La3Pd4Ge4 (Immm): theory against experiment

Superconducting temperature. Calculations give 4.3 K with DFT (r2SCAN), 4.6 K with r2SCAN, by McMillan's formula and 4.8 K with r2SCAN, by Allen and Dynes formula. Experiment gives 2.75 K.

Band gap. Calculations give 0.00 eV with DFT-PBEsol, 0.00 eV with DFT (r2SCAN) and 0.00 eV with r2SCAN+rVV10. In the lab it is 0 eV (a metal, no gap).

Electron-phonon coupling. Calculations give 0.83 with DFT (r2SCAN). Measurements give 0.48 (polycrystal, by McMillan's formula, McMillan formula from Tc and calorimetric Debye temperature) and 0.55 (polycrystal, by McMillan's formula, McMillan formula from Tc and calorimetric Debye temperature).